Computed values

CaScPd2As2 (P-3m1) | PET-OMat-S (machine-learned potential) | softest optical mode frequency at q = 0 (negative if unstable) -62.27 cm^-1
KYS$_{2}$ (R-3m), in the KLaS$_{2}$ lattice | CHGNet 0.3.0 (machine-learned potential) | elastic stiffness constant C$_{44}$ 5.84 GPa | VRH Poisson's ratio 0.281 | polycrystalline longitudinal elastic wave velocity v$_{l}$ 3.342 km s⁻¹ | polycrystalline transverse sound velocity 1.845 km s⁻¹ | Debye temperature from elastic wave velocities 198.1 K
Be$_{5}$Fe (F-43m), antiferromagnetic order between adjacent (111) planes | r²SCAN | mean density of states in a window of roughly ±0.4 eV centred on E$_{F}$ 0.400 states/eV per atom | largest local spin magnetic moment μ$_{spin}$ 2.194 Bohr magnetons | E − E$_{FM}$ (reference started ferromagnetic) -45.51 meV per Fe atom
CdHgSTe (P3m1), biaxial ε$_{∥}$ = +1%, (11-20) plane | PBEsol | energy difference ΔE with respect to the unstrained lattice 1.079 meV atom⁻¹ | mean in-plane stress σ$_{∥}$ (positive = tensile) 0.672 GPa
plumbous bromide (Pnma), in the PbCl$_{2}$ lattice | HSE06 | calculated bandgap 4.0 eV
Cu2HfTe3 (Imm2) | PBEsol | average electron effective mass 0.75 m0
SrCaSe$_{4}$ (Cmmm) | PBEsol | ρ$_{calc}$ 4.477 g/cm³ | average distance from each atom to its closest neighbor 2.795 Å
CsRb$_{3}$Cd$_{4}$O$_{2}$S$_{4}$ (P1) | SevenNet-l3i5 (machine-learned potential) (remark: without LO-TO splitting) | ω$_{max}$(Γ) 535 cm^-1
Ag$_{3}$Pd$_{3}$Sn$_{2}$ (R3m) | PET-MAD-S 1.6 (machine-learned potential) (remark: without LO-TO splitting) | ω$_{max}$(Γ) 159 cm^-1
Ti5Mo4 (P-3m1), +2.4% biaxial strain in the (10-10) plane | HSE06 | mean atomic volume 16 Å^3/atom
InGaS$_{3}$ (Cmc2$_{1}$), +1% uniaxial strain parallel to [001] | r²SCAN+D3(BJ) | average electron effective mass 0.24 m0
Sc$_{2}$IrRuCo$_{4}$C$_{2}$ (I4/mmm) | PBEsol | magnetic moment per atom 0.1 μ_B/atom
SnSSe (Cmc2$_{1}$) | HSE06+D3 | calculated bandgap 1.6 eV; vs experimental value: SnSSe (alloy, P-3m1): band gap 1.59 eV (nanostructure, diffuse reflectance)
Ag$_{2}$HgGeSe$_{2}$Te$_{2}$ (Ama2) | PET-OMAD-S (machine-learned potential) | formation energy 0.0 eV per atom
hafnium zirconate (I4$_{1}$/a), biaxial ε$_{∥}$ = +0.5%, (001) plane | PBEsol | mean atomic volume 11 Å^3/atom
Ag5Cu3 (P4/mmm) | PET-MAD-S 1.6 (machine-learned potential) (remark: without LO-TO splitting) | ω$_{max}$(Γ) 217 cm^-1
Co6Cu (C2/m) | SOGGA11 | mean density of states in a window of roughly ±0.2 eV centred on E$_{F}$ 1.153 states/eV per atom | spin polarization near the Fermi level -70.40 % | largest local spin magnetic moment μ$_{spin}$ 1.597 Bohr magnetons
Hf$_{2}$ZrNi$_{4}$Si$_{4}$ (Immm), +2% uniaxial strain parallel to [001] | r²SCAN | cell length a 3.813 Å | length of lattice vector b 6.333 Å | unit-cell edge length c 12.84 Å | ρ$_{calc}$ 8.520 g/cm³ | average distance from each atom to its closest neighbor 2.457 Å | shortest Ni–neighbor distance in the first coordination shell 2.341 Å
WAg$_{2}$Ni$_{2}$ (C2/m), biaxially strained by -3% in the (001) plane, cell otherwise fixed | mBEEF | mean density of states in a window of roughly ±0.2 eV centred on E$_{F}$ 0.312 states/eV per atom
Y$_{3}$Ga$_{7}$ (Cmmm) | PET-MAD-S 1.6 (machine-learned potential) | softest optical mode frequency at q = 0 (negative if unstable) 29.23 cm^-1
sodium hydroselenide (P4/nmm) | HSE06+BSE | median optical excitation energy 5.575 eV
kesterite Cu2ZnSnSe4 (I-4), -3% uniaxial strain along [100] | HSE06 | calculated smallest valence-to-conduction band gap at the same k-point 0.746 eV; vs experimental value: unstrained Cu2ZnSnSe4 (tetragonal (kesterite or stannite), I-4): band gap 0.95 eV (300 K, spectroscopic ellipsometry)
Sc2OsCu (P4/mmm) | r²SCAN | bulk modulus K 122 GPa
Al$_{5}$Sb$_{4}$As (R-3m) | HSE06 | calculated bandgap 0.0 eV